DFT results

crystal & symmetry & case & observed & theory & result \\
\hline
orthorhombic TlCaI3 & Cmcm, No. 63 & gap: HSE06, wavelength: 589, thickness: 500 & - & an independent-particle absorption spectrum (r2SCAN+rVV10, shifted to HSE06's gap) & calculated height of the onset of absorption above the band gap 0.29 eV; spread of the onset of absorption between polarisations 0.19 eV; absorption coefficient at 589 nm 0.00 per μm; limiting solar efficiency of a film 500 nm thick 0.0 %; refractive index at 589 nm 2.23; birefringence at 589 nm 0.025 \\
ScOs2Sb & Fm-3m & (110) surface & - & r2SCAN+rVV10 & work function 4.31 eV \\
Lu2Fe17 & R-3m & - & - & r2SCAN meta-GGA & energy of formation -0.01 eV/atom \\
triclinic Ca2Hf3Ta2O13 & P-1, No. 2 & - & - & r2SCAN meta-GGA & energy of formation -3.47 eV/atom \\
Cu2MgSnSe4 & I-42m & - & - & r2SCAN meta-GGA & net moment 0.00 μB/atom \\
rhombohedral MnCr3S6 & R3, No. 146 & - & - & r2SCAN meta-GGA & volume 17.4 Å³/atom \\
orthorhombic ScRe3OsSi2 & Amm2, No. 38 & - & - & DFT (PBEsol) & energy of formation -0.47 eV/atom \\
cubic ThVF6 & Fm-3m, No. 225 & - & - & r2SCAN+U & calculated band gap 2.41 eV \\
LiNbO3-type FeScO3 & - & - & ordered moment 3.71 μB (for Fe, 5 K, neutron powder diffraction) & DFT (PBE) & largest atomic moment 3.47 μB; magnetisation 0.00 T; lead of parallel spins over the best other order -346 meV per magnetic atom \\
hexagonal Ti2Pb2C & P63/mmc, No. 194 & - & - & DFT (PBE) & net moment 0.00 μB/atom \\
tetragonal YVO4 & I41/amd, No. 141 & - & - & r2SCAN+U & energy of formation -3.22 eV/atom \\
Ra2MgMoO6 & Fm-3m & - & - & r2SCAN+rVV10 & volume 13.8 Å³/atom \\